DFT results

formula & symmetry & system & functional & remark & result & lab value \\
\hline
S4 Se2 Ti3 & C2/m, monoclinic & P = 4 GPa & r2SCAN+D3(BJ) & without LO-TO splitting & highest Γ-point phonon frequency 389 cm^-1 & - \\
ordered Hg₀.₂Zn₀.₈Se₀.₆Te₀.₄ & Imm2, orthorhombic & - & GGA-PBEsol & - & volume 25.7 A^3/atom & - \\
As1 Mg2 P1 Sr1 & P3m1, trigonal & periodic 1/1 multilayer & GLLB-SC & - & electron band mass 0.41 m_e & - \\
TaIrGe & P-6m2 & - & r2SCAN meta-GGA & - & density of states within about 0.2 eV of the Fermi energy 0.233 states/eV per atom; direction-averaged Drude plasma frequency 3.642 eV; ħω_p,ab 3.836 eV; Drude plasma energy ħω_p along the c axis 3.218 eV; mean ρ_0 × λ over crystal directions 23.67 10⁻¹⁶ Ω m²; ρ_0λ within the basal plane 22.58 10⁻¹⁶ Ω m² & - \\
Mo1 O4 Zn1 & P2/c, monoclinic & +1.5% [001] uniaxial strain & HSE06 hybrid DFT & - & lowest optical phonon frequency at Γ (imaginary shown as negative) 78.54 cm^-1 & - \\
F6 K3 Zn1 & P1̄, triclinic & ε_biax = -3% in the (001) plane & r2SCAN meta-GGA & doubtful: a missing or small moment may come from starting with too little spin, or none & density of states within about 0.2 eV of the Fermi energy 0.996 states/eV per atom & - \\
Cs4OCl2 & I4/mmm & - & N12 & - & calculated bandgap 0.93 eV & - \\
Al3 Ru1 Ta2 & P6₃/mmc, hexagonal & - & HSE12s+SOC & - & density of states within about 0.4 eV of the Fermi energy 0.498 states/eV per atom & - \\
Ga1 Mg1 Ni1 & Amm2, orthorhombic & - & HSE12s & doubtful: the k-mesh, or the interpolation on it, may be too coarse & density of states within about 0.2 eV of the Fermi energy 0.347 states/eV per atom & - \\
Ag1 Ga1 In1 & Ima2, orthorhombic & - & rMGGAC & - & density of states within about 0.2 eV of the Fermi energy 0.367 states/eV per atom & - \\
ordered InSbTe₁.₅S₀.₅Se & Pm, monoclinic & - & SCAN+rVV10 & - & calculated bandgap 0.00 eV & - \\
Ge2 Y3 & R3̄m, rhombohedral & - & rVV10 & - & volume 29.1 A^3/atom & - \\
Na2 O4 Pd3 & Immm, orthorhombic & [001] axis strained by +2%, remaining dimensions unchanged & MACE-MPA-0 (machine-learned potential) & - & strain energy E_s 2.208 meV atom⁻¹; axial stress under uniaxial loading (tensile positive) 2.686 GPa & - \\
Ga4AlN2As3 & R3m & +1% biaxial strain in the (0001) plane & PET-OMat-S (machine-learned potential) & without LO-TO splitting & highest Γ-point phonon frequency 663 cm^-1 & - \\
Ge1 Li1 Na1 Pb1 S4 & I4̄, tetragonal & - & DFT-LDA & - & harmonic average of the effective mass of holes over crystal directions 0.617 m_e & - \\
C1 N1 & Pnnm, orthorhombic & ε_biax = -3% in the (010) plane & PET-OMat-S (machine-learned potential) & without LO-TO splitting & highest Γ-point phonon frequency 1399 cm^-1 & unstrained C1 N1 (Pbca): highest zone-centre phonon = 2340 cm⁻¹ (20 K, Raman spectroscopy) \\
GdGa3O6 & R3 & +1.2% uniaxial strain along [0001] & r2SCAN meta-GGA & - & lowest optical phonon frequency at Γ (imaginary shown as negative) 126.2 cm^-1 & - \\
Ca3 S1 Si1 & Imma, orthorhombic & - & HSE06 hybrid DFT & - & volume 28.5 A^3/atom & - \\
ordered NaBr₀.₅I₀.₅ & R3̄m, rhombohedral & - & GGA-PBEsol & without LO-TO splitting & highest Γ-point phonon frequency 183 cm^-1 & - \\
As4 Ca1 Mg5 & P3̄m1, trigonal & - & r2SCAN meta-GGA & - & harmonic average of the effective mass of holes over crystal directions 0.269 m_e & - \\
Lu6 O12 Te1 & R3̄, rhombohedral & using the Y₆TeO₁₂ cell parameters & HSE06 hybrid DFT & - & calculated bandgap 4.57 eV & - \\
GeZr2O6 & Cm & - & r2SCAN+D3(BJ) & doubtful & harmonic average of the effective mass of holes over crystal directions 2.508 m_e & - \\
Cs3 La3 S1 Te5 & Cm, monoclinic & - & vdW-DF & - & harmonic average of the effective mass of holes over crystal directions 0.824 m_e & - \\
Nb1 Ni2 & Cmcm, orthorhombic & ε_biax = +0.8% in the (001) plane & HSE06 hybrid DFT & - & volume 13.0 A^3/atom & - \\
Au1 Cu1 I4 Rb1 Tl1 & C2, monoclinic & +1% [100] uniaxial strain & HSE12s & doubtful: the k-points may have missed a band edge, or a crossing of bands & calculated direct gap E_g,dir 3.814 eV & - \\
ramsdellite TiO₂ & Pnma, orthorhombic & biaxially strained by +2.4% in the (100) plane, cell otherwise fixed & r2SCAN meta-GGA & without LO-TO splitting & highest Γ-point phonon frequency 832 cm^-1 & unstrained TiO2 (rutile, P42/mnm): highest zone-centre phonon = 826 cm⁻¹ (B2g, highest Raman-active mode) \\
Ag2 Ca1 La1 & Immm, orthorhombic & - & GGA-PBEsol & - & volume 25.3 A^3/atom & - \\
RbAsCl3F & P1 & - & GGA-PBEsol & - & theoretical density 2.633 g/cm3; mean nearest-neighbour (NN) spacing 2.320 Å & - \\
Sn5C & P3m1 & - & WC & - & volume 28.0 A^3/atom & - \\
Hf4CuGeC2 & P-6m2 & - & HSE06 hybrid DFT & doubtful: it includes the strain energy of another functional's geometry & E_f -0.69 eV per atom & - \\
KNa3Cu2As2 & Pm & - & r2SCAN meta-GGA & - & electron band mass 0.25 m_e & - \\
Y2CuPt & Fm-3m & - & N12-SX & - & density of states within about 0.2 eV of the Fermi energy 0.449 states/eV per atom; Fermi velocity averaged over the Fermi surface 7.773 10⁵ m/s & - \\